First-principles data

[GW (G0W0 from PBE)] cubic perovskite lead titanate, Pmmm initial structure: computed direct gap E_g,dir = 2.841 eV
[Stillinger-Weber (force field)] Cd2S3Zn (No. 44): V/N = 23 Å³ per atom
[GGA-PBEsol] CsPbBr2I (Amm2), -1.5% uniaxial strain along [100]: first-shell I bond distance (max.) = 3.167 Å, ⟨ε_⊥⟩ = 0.303 %
[WC] theta-Al2O3 (C2/m), +3% biaxial strain in the (001) plane, other dimensions held: computed direct gap E_g,dir = 4.225 eV [measured: unstrained Al2O3 (R-3c): band gap 8.8 eV]